Computed values

Q: What does HSE give for Ra2LaTaO6 (No. 87)?
A: The average volume per atom is 16.6 A^3/atom.

Q: What does r2SCAN+rVV10 give for 1T-manganese diselenide (No. 164)?
A: The largest site-resolved magnetic moment is 3.33 Bohr magnetons, the magnetic polarization J is 0.57 T, the magnitude of the spin polarisation P at the Fermi energy is 82 % and the energy of the lowest non-ferromagnetic order relative to the ferromagnetic state is 20 meV per magnetic atom.
As measured, MnSe2 (P-3m1) has a saturation moment per atom of 1.3 μB (monolayer, film, approximate, MBE-grown on GaSe-seeded GaAs). As measured, MnSe2 (pyrite, Pa-3) has an ordered moment of 5 μB (for Mn).

Task: estimate the HSE result for NaPrMn2O6 (No. 155) (remark: 4f moments left out).
Answer: magnetic moment per atom 0.00 μB/atom

Q: What does HSEsol give for Cs2SnI2Br4 (No. 139)?
A: The average volume per atom is 38.2 A^3/atom.

Task: estimate the r2SCAN+rVV10 result for SrPdIn (No. 62).
Answer: average volume per atom 24.5 A^3/atom

Task: estimate the r2SCAN+rVV10 result for Cs3SbBr6 (No. 148).
Answer: crystallographic density Dx 3.86 g/cc, formation energy with respect to competing phases 56 meV atom⁻¹ and E_coh 2.89 eV per atom

Task: estimate the r2SCAN+rVV10 result for CoNbTe2 (No. 53).
Answer: magnetic moment per atom 0.00 μB/atom

Task: estimate the r²SCAN result for lanthanum tungsten nitride (LaWN3) (No. 12).
Answer: theoretical electronic band gap 2.19 eV
Experiment gives LaWN3 (R3c) a band gap of 1.2 eV (powder).

Task: estimate the LAK result for K2SrP6 (No. 187).
Answer: theoretical electronic band gap 0.79 eV

Task: estimate the r²SCAN result for KNaTe (No. 194).
Answer: magnetic moment per atom 0.00 μB/atom

Q: What does GGA-PBE give for Na2Ga2Sb2O7 (No. 147)?
A: The magnetic moment per atom is 0.00 μB/atom.

Task: estimate the r²SCAN result for BaPtGe2Sb (No. 107).
Answer: crystallographic density Dx 8.40 g/cc, E_coh 4.32 eV per atom and Fermi-level density of states 0.25 per eV per atom